Calculated properties

Crystal  Theory  V$_0$ (AFQMC) [A^3/atom]  ΔV/V (AFQMC − DFT) [%]  Bulk modulus K calculated with AFQMC [GPa]  measured
α-Al$_2$O$_3$  AFQMC on the volume (with the RPA's size correction)  8.58  0.9  250  volume = 8.48 Å³/atom (diffraction), bulk modulus = 250 GPa (ceramic, hot-pressed, density 3.92 g/cm3, ultrasonic velocity)